crystal  symmetry  system  method  remark  calculated bandgap energy [eV]  experiment
hexagonal perovskite Ba5Ta4O15  -  at the r2SCAN geometry  G0W0@r2SCAN  -  5.1  optical gap 3.97 eV (hexagonal layered perovskite, powder, 298 K, UV-vis diffuse reflectance)
barium magnesium tantalum oxide  P-3m1, #164  at the r2SCAN geometry  DD-RSH-CAM with spin-orbit coupling  -  6.0  -
lithium gallium diselenide  Pna21, #33  at the r2SCAN geometry  QSGW  -  4.3  band gap 3.34 eV (single crystal, 298 K)
CsInTe2  C2/c, #15  geometry from r2SCAN plus rVV10 nonlocal correlation  HSE06 with spin-orbit coupling  -  2.0  CsInTe2 (I4/mcm): band gap 2.16 eV
Cs2ZnSn3Se8  P212121, #19  -  B3LYP  it relaxed far from the starting structure  2.6  band gap 2.12 eV (orthorhombic)
Cd2Re2O7  Fd-3m  -  HSE06, corrected for spin-orbit coupling  -  0.0  band gap 0 eV (pyrochlore, a metal, no gap)
bismuthinite (bismuth sulphide)  Pnma, #62  -  r2SCAN+D3  -  1.6  band gap 1.3 eV (orthorhombic)
tetragonal BaTiO3  P4mm  -  HSEsol  -  3.3  band gap 3.3 eV
alpha-elemental chromium  -  -  r2SCAN+rVV10  -  0.0  band gap 0 eV (a metal, no gap)
Cs4Ge(P2Se6)2  Pca21, #29  -  HSE06+D3  -  2.2  Cs4Ge(P2Se6)2 (orthorhombic): band gap 2.0 eV
inverse spinel magnesium thioindate  Imma, #74  at the r2SCAN geometry  QSGW  -  2.7  -
copper iron diselenide  P-42m, #111  -  r2SCANh  -  1.4  -
jadarite (NaLiHSiB3O8)  -  -  r2SCAN0  -  8.4  -
Tl4CdI6  P4/mnc, #128  geometry from r2SCAN plus rVV10 nonlocal correlation  r2SCAN+rVV10's gap plus its shift to 300 K, by r2SCAN's harmonic phonons, and in part a learned potential's expansion of a structure that it relaxed and DFT didn't  -  2.2  band gap 2.8 eV
tetragonal tricadmium diphosphide  -  at the r2SCAN geometry  DD-r2SCANH with spin-orbit coupling  -  0.7  band gap 0.5 eV (tetragonal, approximate value)
potassium trihydrogen selenite  Pbcn, #60  geometry from r2SCAN plus rVV10 nonlocal correlation  DD-r2SCANH with spin-orbit coupling  -  8.0  optical gap 4.9 eV (single crystal, 298 K, approximate value, optical absorption edge)
ZrSe3  P21/m  on the r2SCAN+rVV10 structure  evGW0  -  1.4  optical gap 1.25 eV (ZrSe3 type)
Ba6SbB3S12  P21/c, #14  geometry from r2SCAN plus rVV10 nonlocal correlation  CAM-B3LYP  -  6.2  -
bismuth tellurium chloride  P63mc, #186  -  optB86b-vdW  -  1.2  band gap 0.7 eV (polar hexagonal layered, optical spectroscopy)
lacunar spinel AlV4S8  F-43m, #216  -  PBE  -  0.0  -
CdIn2S4  Fd-3m  -  B3LYP  -  2.1  band gap 2.3 eV (spinel)
Li2CdGeS4  Pmn21, #31  at the r2SCAN geometry  CAM-B3LYP  -  6.2  band gap 3.15 eV
wakefieldite (yttrium vanadate)  -  at the r2SCAN geometry  B3LYP  -  4.8  band gap 3.5 eV
zincite (zinc monoxide)  -  -  HSE06+D3  -  2.6  band gap 3.2 eV (bulk)
KAg2SbS3  P-1, #2  at the r2SCAN geometry  DD-RSH-CAM with spin-orbit coupling  -  3.1  -
rhombohedral cesium triiodogermanate  -  geometry from r2SCAN plus rVV10 nonlocal correlation  B3LYP  it relaxed far from the starting structure  1.6  band gap 1.53 eV
lithium triniobate  P21/c, #14  -  PBEsol  -  3.1  band gap 3.76 eV (powder, diffuse reflectance)
pyrite-type rhodium diselenide  Pa-3, #205  -  r2SCANh  -  0.0  RhSe2 (phase not stated): optical gap 0.6 eV (298 K)
Magnéli phase tetravanadium heptoxide  -  geometry: r2SCAN+U  PBE0  -  2.3  band gap 0.15 eV
Ca2Fe2O5  Pnma  -  rev-vdW-DF2  -  0.2  -
Ca5(BO3)3F  Cm, #8  at the r2SCAN geometry  G0W0@r2SCAN  -  7.3  -
monoclinic nickel diphosphide  -  at the r2SCAN geometry  HSE06  -  1.1  optical gap 0.73 eV (298 K)